Simulation summary

A neutral Mg vacancy (site 2 of 5) in Mg15Si (P-6m2) (48-atom cell) was studied in HSE06, where its density of states within about 0.4 eV of the Fermi level equals 0.346 states/eV per atom.
Within PBEsol+D3(BJ), a neutral Cd vacancy (site 1 of 2) in Cd2SnGeAs4 (I-4) (32-atom cell) is found to have a calculated gap between filled and empty levels of 0.000 eV.
ordered Cu5Hg2Al0.5Ga0.5 (Cmmm) was studied in HISS, where its volume equals 14.4 Å³/atom.
Within HSE06, chromium incorporated on the platinum sublattice (Cr_Pt) in platinum dinitride (PtN2) (Pa-3) (1 in 8) (remark: doubtful: the moment doesn't fit the electron count, so bands are partly filled on this k-mesh) is found to have a calculated widest gap near the Fermi level of 1.600 eV, a calculated gap between filled and empty levels of 0.000 eV, a net spin moment of the cell of 3.5 μB and a largest spin moment on one atom of 2.927 μB.
Within PBEsol, the Pb2SnSTe2(11-20) surface (P3m1) (11.0 Å film) is found to have an ionization energy of 4.52 eV.
Within HSE12s, the BaZn2Sb2(11-20) surface (P-3m1) (9.1 Å film) (remark: doubtful: this k-mesh is coarse for a metal) is found to have an ionization energy of 3.83 eV.
the MgPbS2(11-20) surface (R-3m) (5.8 Å film) was studied in r2SCAN+rVV10, where its electron affinity equals 3.83 eV.
Within PBEsol, antimony incorporated on the cobalt sublattice (Sb_Co) in L12 TiCo3 (Pm-3m) (1 in 24) (remark: doubtful) is found to have a density of states within about 0.4 eV of the Fermi level of 1.213 states/eV per atom, a spin polarisation near the Fermi level of -18.39 %, a net spin moment of the cell of 6.365 μB and a largest spin moment on one atom of 0.680 μB.
Within r²SCAN, BaLaPd2P2 (P-3m1) is found to have a lattice constant a of 4.246 Å, a lattice constant c of 8.754 Å, a density of 6.696 g/cm³, a mean distance to the nearest neighbour of 2.724 Å and a shortest distance between two atoms of 2.452 Å.
A (11-20) slab of lead metastannate (PbSnO3) (R-3) (5.5 Å film) was studied in PBEsol, where its calculated smallest direct gap equals 2.550 eV. Experimentally, bulk PbSnO3 (Fd-3m) has a band gap of 2.8 eV (powder, UV-vis diffuse reflectance).
Within HSE03, the TiV5(100) surface (Cmmm) (4.3 Å film) is found to have a work function of 4.42 eV.
Bi substituting for Si (site 2 of 2) in ScSi2NbO8 (I-4) (1 in 4) was studied in rev-vdW-DF2 (remark: doubtful: it includes the strain energy of another functional's geometry), where its substitution energy equals 6.50 eV.